Calculated properties

[rev-vdW-DF2] Ag2Co2AlGaO6 (space group Pmm2), spins ferromagnetic: computed band-gap energy = 0.00 eV
[DFT-PBE] Ru4GeSi3 (space group R3): computed band-gap energy = 0.18 eV
[HSE06@PBE] Cd5ZnS5Se (space group P3m1), at 1 GPa: computed band-gap energy = 1.57 eV
[r2SCANh] ScInAlN3 (space group P3m1), +1% biaxial strain in the (0001) plane, other dimensions held: computed band-gap energy = 2.85 eV
[PBE0@PBE] NbNO (space group I41md), at 4 GPa: computed band-gap energy = 3.05 eV [experiment: NbNO (P21/c): optical gap 2.1 eV (at an unstated temperature, on a film)]
[DFT-PBEsol] rock-salt NaCl (space group Fm-3m): computed band-gap energy = 4.99 eV [experiment: band gap 8.97 eV]
[DFT-r2SCAN] Ti2NiAl3 (space group Pmm2): computed band-gap energy = 0.00 eV
[DFT-PBE] ordered MnSe0.5Te0.5 (space group P-6m2), -0.5% biaxial strain in the (11-20) plane: computed band-gap energy = 0.00 eV [experiment: MnSe0.5Te0.5 (alloy, P63mc): band gap 2.7 eV (film, UV-visible optical transmission)]
[mBJ] cubic PbTiO3 (space group Pm-3m): computed band-gap energy = 2.24 eV
[rev-vdW-DF2] HfVS4 (space group P-3m1), -2.4% biaxial strain in the (0001) plane: computed band-gap energy = 0.00 eV
[LDA (VWN)] PtCu2 (space group I4/mmm): computed band-gap energy = 0.00 eV
[LAK] La2LuAl3O9 (space group Cmmm): computed band-gap energy = 3.97 eV
[DFT-PBEsol] BaSrHfZrO6 (space group R-3m), -2% uniaxial strain along [1-100]: computed band-gap energy = 3.22 eV
[DFT-PBEsol] MnFe2Ni3 (space group C2/m), -2% uniaxial strain along [100]: computed band-gap energy = 0.00 eV
[DFT (LDA)] GeSi2O6 (space group C222), +0.8% uniaxial strain along [100]: computed band-gap energy = 4.23 eV
[DFT (LDA)] BaPbF2I2 (space group R-3m): computed band-gap energy = 2.36 eV
[revTPSS] tetragonal WSi2 (space group I4/mmm), +2% biaxial strain in the (001) plane: computed band-gap energy = 0.00 eV [experiment: WSi2 (hexagonal, P6222): band gap 0.4 eV (film, thermal gap from intrinsic region above 800 K, metastable phase, sheet resistivity vs temperature)]
[DFT-r2SCAN] Ir2Cu3Al3 (space group P-6m2), at 6 GPa: computed band-gap energy = 0.00 eV
[DFT-PBEsol] LuLaTe6, sheet, -1.2% biaxial strain in its plane: computed band-gap energy = 0.00 eV
[DFT-PBEsol] Nb4VN5 (space group I4/mmm), +2% biaxial strain in the (100) plane: computed band-gap energy = 0.00 eV
[DFT (LDA)] Li8SiGeO8 (space group Amm2): computed band-gap energy = 4.36 eV
[DFT-PBE] tetragonal YNbO4 (space group I41/a): computed band-gap energy = 3.85 eV [experiment: YNbO4 (monoclinic fergusonite, C2/c): band gap 4.55 eV (powder, UV-vis diffuse reflectance)]
[DFT-PBE] BaPbZr2O6 (space group Pmm2): computed band-gap energy = 3.35 eV
[HSE06@PBE] ordered MgS0.875Se0.125 (space group P3m1), +1% uniaxial strain along [0001], other dimensions held: computed band-gap energy = 3.64 eV
[GW (G0W0 from PBE)] 1T-HfS2 (space group P-3m1), -1.5% biaxial strain in the (0001) plane: computed band-gap energy = 1.68 eV [experiment: unstrained HfS2 (P-3m1): band gap 2.02 eV (300 K, transmittance and thermoreflectance)]
[DFT-PBEsol] IrMn (space group C2/m): computed band-gap energy = 0.00 eV
[HSE06@PBE] K4ZnP2 (space group R-3m), +4.5% shear strain between [0001] and [1-100]: computed band-gap energy = 1.62 eV
[HSE06@PBE] ordered Si0.5Ge0.5 (space group Imm2): computed band-gap energy = 1.05 eV [experiment: Si0.5Ge0.5 (alloy, amorphous): optical gap 1.45 eV (film, hydrogenated a-Si,Ge:H, about 50 at.% Ge, glow discharge, Tauc plot)]
[DFT-PBEsol] GaAl3N4 (space group Cm), -1% biaxial strain in the (001) plane: computed band-gap energy = 3.54 eV [experiment: GaAl3N4 (alloy, P63mc): band gap 5.2 eV (film, doped, 295 K, photoluminescence)]
[HSEsol] Li5GeP3 (space group C2/c): computed band-gap energy = 0.00 eV
[DFT (LDA)] SbTe (space group Fm-3m), started as R-3m: computed band-gap energy = 0.00 eV
[DFT-PBE] CGeSi6 (space group P3m1): computed band-gap energy = 0.00 eV